Within r2SCAN+rVV10, HfReSe2Te2 [P-6m2] is found to have a V/N of 25 Å3/atom. Within r2SCAN+D3(BJ), ZnLuPO [R-3m, No. 166] is found to have a V/N of 16 Å3/atom. BaInFeF6 [P3m1] was studied in r2SCAN-L, where its V/N equals 15 Å3/atom. Within GFN1-xTB (tight binding), Al3PAs2 [P3m1] (+1.6% biaxial strain in the (0001) plane) is found to have a V/N of 22 Å3/atom. B5P2AsBi2 [C2, No. 5] (at 5 GPa) was studied in PBEsol+D3(BJ), where its V/N equals 14 Å3/atom. Within DFT (PBEsol), TaW2B6 (tantalum tungsten boride) [R-3m, No. 166] (-0.5% uniaxial deformation along [11-20]) is found to have a V/N of 9 Å3/atom. Within vdW-DF3-opt2, Al5C3N [P6_3mc, No. 186] (+1% uniaxial deformation along [11-20]) is found to have a V/N of 12 Å3/atom. In the lab, unstrained Al5C3N (P63mc) shows a volume of 11.22 Å³/atom (diffraction). Within optB86b-vdW, the Hf-Pt-Ag compound HfPtAg2 [I4/mmm, No. 139] is found to have a V/N of 17 Å3/atom. the Ag-In compound Ag2In [C2/c, No. 15] was studied in DFT (PBEsol), where its V/N equals 18 Å3/atom. Within HSE03, NbPt2Ge3 (niobium platinum germanide) [Pm, No. 6] is found to have a V/N of 17 Å3/atom. CaAg2GaGe [I4mm] was studied in MS0, where its V/N equals 20 Å3/atom. Within DFT (PBEsol), antiperovskite AlLa3C is found to have a V/N of 27 Å3/atom.